Computed values

According to DFT (r2SCAN), otavite (CCdO3) (#167) has a crystallographic density D_x of 4.944 g cm⁻³, a mean NN distance of 1.494 Å, a lattice parameter along the a axis of 4.963 Å, a unit cell dimension c of 16.29 Å and a mean distance between the cadmium site and the 6 closest atoms of 2.305 Å. In the lab, it shows a density of 5.024 g/cm³ (otavite, X-ray cell) and a = 4.92, c = 16.296 Å (X-ray powder diffraction).
According to DFT (r2SCAN), tetragonal Pb2Sn2Te5Zn (#99) has a crystallographic density D_x of 7.283 g cm⁻³, a mean NN distance of 3.037 Å, a lattice parameter along the a axis of 4.401 Å, a unit cell dimension c of 15.95 Å and a mean distance between the zinc site and the 6 closest atoms of 3.045 Å.